Simulation summary

Task: estimate the PBEsol result for Sc<sub>4</sub>Al<sub>3</sub>Ru (space group Im-3m, no. 229).
Answer: Poisson's ratio (Hill average) 0.254, longitudinal speed of sound in a polycrystal 6.549 km/s, transverse speed of sound in a polycrystal 3.760 km/s and elastic Debye temperature 474.5 K

Task: estimate the PBEsol+D3(BJ) result for GaAl<sub>3</sub>N<sub>4</sub> (space group P-43m, no. 215).
Answer: Poisson's ratio (Hill average) 0.272, Vickers hardness (empirical estimate) 16.92 GPa, longitudinal speed of sound in a polycrystal 9.444 km/s, transverse speed of sound in a polycrystal 5.287 km/s and elastic Debye temperature 795.1 K

Q: What does PBEsol give for AlSb?
A: The Poisson's ratio (Hill average) is 0.260, the Vickers hardness (empirical estimate) is 4.347 GPa, the longitudinal speed of sound in a polycrystal is 4.657 km/s, the transverse speed of sound in a polycrystal is 2.652 km/s and the elastic Debye temperature is 281.9 K.
In experiments on it, the Poisson's ratio is 0.33 (zincblende), the Knoop hardness is 413 kgf/mm² (zincblende, 300 K), the longitudinal speed of sound is 4.85 km/s (298 K), the transverse speed of sound is 2.84 km/s and the Debye temperature is 292 K (referred to 0 K).

Task: estimate the LDA result for 3C-SiC.
Answer: Poisson's ratio (Hill average) 0.161, Vickers hardness (empirical estimate) 30.30 GPa, longitudinal speed of sound in a polycrystal 12.26 km/s, transverse speed of sound in a polycrystal 7.792 km/s and elastic Debye temperature 1181 K
In the lab, it shows a Poisson's ratio of 0.168 (experimental value quoted in Table 1 for the B3 phase), a Vickers hardness of 24.52 GPa (β, pressureless-sintered dense commercial ceramic), a longitudinal speed of sound of 11.2 km/s (cubic) and a Debye temperature of 1200 K (3C, quoted as acoustic-phonon Debye temperature, approximate). In the lab, SiC (phase not stated) shows a transverse speed of sound of 7.5 km/s (ceramic, 298 K, hot-pressed).

Q: What does PBEsol give for rock-salt AgCl?
A: The Poisson's ratio (Hill average) is 0.436, the longitudinal speed of sound in a polycrystal is 3.381 km/s, the transverse speed of sound in a polycrystal is 1.138 km/s and the elastic Debye temperature is 141.4 K.
Experiment gives it a Poisson's ratio of 0.415 (rock salt, 293 K, Hill average of single-crystal constants, ultrasonic pulse), a longitudinal speed of sound of 3.114 km/s (rock salt, 295 K, Hill average of single-crystal elastic constants, ultrasonic pulse), a transverse speed of sound of 1.194 km/s (rock salt, 293 K, Hill average of single-crystal constants, ultrasonic pulse) and a Debye temperature of 183 K (298 K, calorimetric, room temperature fit).

Q: What does r2SCAN+D3(BJ) give for half-Heusler MgCuBi (space group F-43m)?
A: The Poisson's ratio (Hill average) is 0.274, the longitudinal speed of sound in a polycrystal is 3.860 km/s, the transverse speed of sound in a polycrystal is 2.152 km/s and the elastic Debye temperature is 258.9 K.

Task: estimate the PBE result for GeHfO<sub>3</sub> (space group Pm-3m, no. 221).
Answer: Poisson's ratio (Hill average) 0.298, longitudinal speed of sound in a polycrystal 6.110 km/s, transverse speed of sound in a polycrystal 3.280 km/s and elastic Debye temperature 457.1 K

Q: What does r2SCAN give for 3C-GeC?
A: The Poisson's ratio (Hill average) is 0.166, the Vickers hardness (empirical estimate) is 24.34 GPa, the longitudinal speed of sound in a polycrystal is 8.271 km/s, the transverse speed of sound in a polycrystal is 5.234 km/s and the elastic Debye temperature is 750.0 K.

Task: estimate the optB88-vdW result for galena (PbS).
Answer: Poisson's ratio (Hill average) 0.256, longitudinal speed of sound in a polycrystal 3.583 km/s, transverse speed of sound in a polycrystal 2.053 km/s and elastic Debye temperature 224.7 K
When PbS (Fm-3m) is measured, the Poisson's ratio is 0.28 (galena, isotropic mean value for mineral), the longitudinal speed of sound is 3.45 km/s (300 K, ultrasonic pulse-echo), the transverse speed of sound is 1900 m/s (300 K, ultrasonic pulse-echo) and the Debye temperature is 225 K (cubic NaCl, calorimetric, 3-D Debye fit to heat capacity, 50 K to room temperature).

Q: What does PBE+D3(BJ) give for Pb<sub>4</sub>C<sub>3</sub>Ge (space group P-43m, no. 215)?
A: The Poisson's ratio (Hill average) is 0.255, the longitudinal speed of sound in a polycrystal is 3.515 km/s, the transverse speed of sound in a polycrystal is 2.016 km/s and the elastic Debye temperature is 236.5 K.

Task: estimate the r2SCAN result for YPdCd (space group F-43m, no. 216).
Answer: Poisson's ratio (Hill average) 0.384, longitudinal speed of sound in a polycrystal 3.811 km/s, transverse speed of sound in a polycrystal 1.654 km/s and elastic Debye temperature 192.0 K

Q: What does PBEsol give for FeSi-type RuSi?
A: The Poisson's ratio (Hill average) is 0.294, the longitudinal speed of sound in a polycrystal is 6.744 km/s, the transverse speed of sound in a polycrystal is 3.640 km/s and the elastic Debye temperature is 515.8 K.